First-principles data

crystal  symmetry  case  functional  cell volume per atom [Å³/atom]  experiment
GaAlO3  R3c  -  PBEsol  9  -
sulvanite Cu3VS4  P-43m  -  MACE-MPA-0 (machine-learned potential)  20  volume = 19.59 Å³/atom (diffraction)
Co5Ge2Si3  P4/mmm  at 6 GPa  PET-OMat-S (machine-learned potential)  11  -
Ti2ZrBa3O9  Cmmm  -  rigid-ion Morse (force field)  13  -
Cd2SSe  P-6m2  (0001)-plane biaxial strain: +2.4%  r²SCAN  23  -
SnSSe  R3m  [1-100] axis strained uniaxially by +0.8%  SevenNet-0 (machine-learned potential)  26  -
Pb2ZrTiO6 (PZT 50/50)  I4/m  (001)-plane biaxial strain: +1.5%  LDA  13  -
MoW2O9  Cmmm  (001)-plane biaxial strain: -1.6%  PW91  15  -
MoTaN2  P6_3/mmc  (10-10)-plane biaxial strain: +1.5%  r²SCAN  11  -
Pd3Rb2Te4  Fddd  -  PET-MAD-S 1.6 (machine-learned potential)  32  -
AlIn2N3  P3m1  (10-10)-plane biaxial strain: +1%  SevenNet-0+D3(BJ) (machine-learned potential)  14  -
RuO4 (ruthenium tetroxide)  P-43n  -  rev-vdW-DF2  15  -
Mn2PtPd5  P4/mmm  -  AM05  14  -
PbZrO3 (lead zirconate)  Pnma  [010] axis strained uniaxially by +3%  PBEsol  14  unstrained PbZrO3 (Pbam): volume = 14.27 Å³/atom (100 K, diffraction)
GaInO3  Cm  [010] axis strained uniaxially by +2%  SevenNet-0 (machine-learned potential)  13  unstrained GaInO3 (P63/mmc): volume = 11.42 Å³/atom (diffraction)
InGaN2  P3m1  -  PET-OMAD-S (machine-learned potential)  13  -
InNbO4 (indium niobate)  Pban  -  SevenNet-l3i5 (machine-learned potential)  12  InNbO4 (P2/c): volume = 11.96 Å³/atom (diffraction)
Al4Ni3Pt  P4/mmm  -  PBEsol  12  -
PbCdAs2  Aem2  -  r²SCAN  30  -
ferroelectric orthorhombic hafnium oxide  -  -  LDA  11  HfO2 (P21/c): volume = 11.53 Å³/atom (diffraction)
Re2Mo2S5Se3  Pm  [010] axis strained uniaxially by +0.8%  PBE+D3(BJ)  18  -
zinc-blende beryllium selenide  -  -  GFN1-xTB (tight binding)  17  -
SnNb2Sr3O9  P4/mmm  -  SevenNet-l3i5 (machine-learned potential)  14  -
VWN2  Pmm2  -  SevenNet-l3i5 (machine-learned potential)  10  -